DFT results

1. vanadium(IV) telluride, two-dimensional crystal, two stacked monolayers, same orientation, tellurium over hollow sites: DFT (LDA) magnetic moment 0.22 μB/atom
2. Zn₄TeSeS₂ (space group Cm, no. 8), (1+1) SL: Stillinger-Weber (force field) shear modulus (Hill average) 35.39 GPa, Young's modulus (Hill average) 93.31 GPa, highest zone-centre vibration of the computed cell 431.4 cm⁻¹, Poisson's ratio (Hill average) 0.318, longitudinal speed of sound in a polycrystal 5.247 km/s, transverse speed of sound in a polycrystal 2.709 km/s
3. indium(II) telluride, two-dimensional crystal, bilayer, 180° twist, Te on top of Te: DFT (LDA) computed band gap 1.23 eV
4. Co₂Pt₂Fe₃Mn (space group Amm2, no. 38): SevenNet-0 (machine-learned potential) (remark: doubtful: it relaxed to a cell whose proportions differ from the given one's by over 8%) highest zone-centre vibration of the computed cell 235.0 cm⁻¹
5. AgCuTa₂S₄ (space group P3m1, no. 156), (2+2) SL: MACE-MPA-0 (machine-learned potential) volume 17.7 Å³/atom
6. titanium(IV) telluride, two-dimensional crystal, bilayer, 180° twist, Te above subsurface Te: rSCAN work function 4.93 eV
7. strontium magnesium tetrafluoride (space group P4/mmm, no. 123): PBEsol+D3(BJ) electron effective mass 0.51 m_e
8. SnPbGeSi (space group Pmm2), 1 + 1 superlattice: LDA (VWN) density of states within about 0.4 eV of the Fermi level 0.104 states/eV per atom
9. Zn₂Cd₄Se₃S₃ (space group Pm, no. 6), (1+1) SL: rSCAN (remark: doubtful: it includes the strain energy of another functional's geometry) formation energy -0.78 eV/atom
10. anatase hafnium(IV) oxide: mBJ computed band gap 6.16 eV [experimental value: HfO2 (phase not stated): band gap = 6.0 eV]
11. WSiC2 (space group P63mc): vdW-DF-cx density of states within about 0.4 eV of the Fermi level 0.454 states/eV per atom
12. PdCo (space group P-6m2, no. 187), (1+1) SL: MEAM (force field) volume 13.2 Å³/atom
13. Bi₂Mg₂Ba (space group P-3m1, no. 164): DFT-PBEsol computed band gap 0.43 eV
14. Ta₂Cs₂Se₃S₃ (space group P3m1, no. 156), (2+2) SL: DFT-PBE (remark: doubtful: it includes the strain energy of another functional's geometry) formation energy -1.08 eV/atom
15. Li2TaNbO6 (space group R3), 2 + 2 superlattice: DFT-PBE hole mass (harmonic mean over directions) 3.022 m_e
16. Ta2MoWCN (space group Pm), 1 + 1 superlattice: DFT-PBEsol volume 12.8 Å³/atom
17. Au₃RbPI (space group P3m1, no. 156): AM05 formation energy -0.20 eV/atom
18. GeBiSbS₄, two-dimensional crystal: DFT-PBEsol (remark: doubtful) electron affinity 5.87 eV
19. NiPdCoFe (space group R3m, no. 160): DFT-r2SCAN magnetic moment 1.51 μB/atom [experimental value: Fe0.25Co0.25Ni0.25Pd0.25 (alloy, Fm-3m): saturation moment per atom = 1.458 μB (50 K, isothermal magnetization curve)]
20. InGa2AlO6 (space group R3): DFT-PBEsol formation energy -2.09 eV/atom
21. ScSbTe₃, two-dimensional crystal, parallel-stacked bilayer, Te on top of Sb: PBE+D3(BJ) binding energy of the two layers 0.389 J/m²
22. Ag₂ScLaO₄ (space group P2/m, no. 10), (1+1) SL: DFT-r2SCAN volume 16.5 Å³/atom
23. orthorhombic SiS2 (space group Ibam): DFT (LDA) electron effective mass 0.89 m_e
24. Y2CF (space group R-3m): DFT (LDA) density of states within about 0.4 eV of the Fermi level 0.349 states/eV per atom
25. CrSiMo₂N₄ (space group P-6m2, no. 187), (1+1) SL: PW91 (remark: doubtful: it includes the strain energy of another functional's geometry) formation energy -0.40 eV/atom
26. moly disulfide, two-dimensional crystal, bilayer, 180° twist, S on top of S: DFT (LDA) ionization potential 5.75 eV
27. SnGe (space group R-3m, no. 166): SCAN computed band gap 0.00 eV
28. Zr2SSe3 (space group P-3m1): GFN1-xTB (tight binding) (remark: doubtful: it relaxed to a cell whose proportions differ from the given one's by over 8%) volume 23.1 Å³/atom
29. HfTiGe2 (space group Pmma): DFT-PBE (remark: doubtful: it includes the strain energy of another functional's geometry) formation energy -0.44 eV/atom
30. Co₄Pd (space group C2/m, no. 12): optB86b-vdW magnetic moment 1.39 μB/atom
31. GeSb₂S₄, two-dimensional crystal, untwisted bilayer, S over a subsurface S site of the other layer: DFT (LDA) (remark: doubtful) work function 6.00 eV
32. stannic sulfide, two-dimensional crystal, bilayer, 180° twist, S above subsurface S: PBE+D3(BJ) computed smallest direct gap 1.688 eV